PET-OMAD-S (machine-learned potential) predicts that AuSb3O6 [P2/m, No. 10] (under 15 GPa pressure) has an atomic volume of 12.7 Å³/atom.
PET-OMAD-S (machine-learned potential) predicts that Li3Zn intermetallic [Fm-3m, No. 225] has an atomic volume of 15.8 Å³/atom.
SCAN predicts that TiVNbN3 [P3m1] has an atomic volume of 9.6 Å³/atom.
PET-OMat-S+D3(BJ) (machine-learned potential) gives C7H7IN2Te [P-1, No. 2] (under 2 GPa pressure) an atomic volume of 11.6 Å³/atom.
OFR2 gives Ta2CrCo intermetallic [P4/mmm, No. 123] an atomic volume of 14.1 Å³/atom.
rev-vdW-DF2 gives W2MoVTe8 [P3m1] (-0.75% biaxial strain in the (0001) plane) an atomic volume of 25.1 Å³/atom.
DFT-PBEsol predicts that NbRu2Zn [Fm-3m] has an atomic volume of 14.3 Å³/atom.
DFT (r2SCAN) gives TaNbW2Si4C8 [Cm] an atomic volume of 11.9 Å³/atom.
PET-MAD-S 1.6+D3(BJ) (machine-learned potential) gives tetradymite-type Bi2Se2Te (under uniaxial strain of +2.4% in the [0001] direction) an atomic volume of 31.1 Å³/atom. Experiment gives unstrained Bi2Se2Te (R-3m) a volume of 29.43 Å³/atom (diffraction).
DFT-PBEsol predicts that Ag4Y3SbO4S4 [I4mm, No. 107] has an atomic volume of 16.4 Å³/atom.
PET-OMat-S (machine-learned potential) predicts that Ni4GeSi [P4/mmm, No. 123] has an atomic volume of 13.0 Å³/atom.
DFT (r2SCAN) gives CsLiTeSe [P3m1] an atomic volume of 36.8 Å³/atom.
PET-OMAD-S (machine-learned potential) predicts that TiTa2VC4 [R3m] has an atomic volume of 10.1 Å³/atom.
DFT-PBEsol gives Ni4Ag5 [I4/mmm] an atomic volume of 13.9 Å³/atom.
DFT (r2SCAN) predicts that CoNiRu6 intermetallic [Cmmm, No. 65] (remark: doubtful) has an atomic volume of 13.5 Å³/atom.
r2SCAN+rVV10 predicts that W2Pb2S5Se3 [P3m1] (at 1 GPa) has an atomic volume of 21.7 Å³/atom.
MACE-MPA-0 (machine-learned potential) predicts that La3Ni4Ga2 intermetallic [C2/m, No. 12] (under biaxial strain of +0.8% in the (100) plane) has an atomic volume of 19.9 Å³/atom. Measurements on unstrained La3Ni4Ga2 (C2/m) find a volume of 19.89 Å³/atom (diffraction).
PET-MAD-S 1.6+D3(BJ) (machine-learned potential) gives AlIn3Br12 (aluminum indium bromide) [C2, No. 5] (under biaxial strain of +2.4% in the (100) plane) an atomic volume of 31.3 Å³/atom.
CHGNet 0.3.0 (machine-learned potential) gives WTi2VO8 (tungsten titanium vanadium oxide) [P2/m, No. 10] an atomic volume of 11.2 Å³/atom.
PET-OMat-S (machine-learned potential) gives TiCo2Al2 [R3m] (-2% uniaxial strain along [0001]) an atomic volume of 13.4 Å³/atom.
DFT-PBEsol predicts that Y6ScInN8 (yttrium scandium indium nitride) [P2/m, No. 10] (under biaxial strain of -1.5% in the (100) plane) has an atomic volume of 13.4 Å³/atom.
BEEF-vdW predicts that WIr2 intermetallic [C2/m, No. 12] has an atomic volume of 15.1 Å³/atom.
DFT-PBEsol gives NiTa3Nb2Ru6 [P4mm] an atomic volume of 15.0 Å³/atom.
DFT-PBEsol gives IrNiCu3Al5 intermetallic [Cm, No. 8] an atomic volume of 13.7 Å³/atom.